Simulation summary

Calculations on hexagonal GaN (gallium nitride) (P6_3/mmc, no. 194) with GGA-PBE yield a volume of 10 Å³/atom. Experimentally, GaN (P63mc) has a volume of 11.52 Å³/atom (diffraction).

With AM05, we obtain for ScInN2 (R-3m) a volume of 12 Å³/atom.

With PET-OMat-S (machine-learned potential), we obtain for hexagonal Pd2IrNiGe2 (palladium iridium nickel germanide) (P-6m2, no. 187) a volume of 14 Å³/atom.

With GGA-PBEsol, we obtain for W2CuPt (Pmm2) a volume of 14 Å³/atom.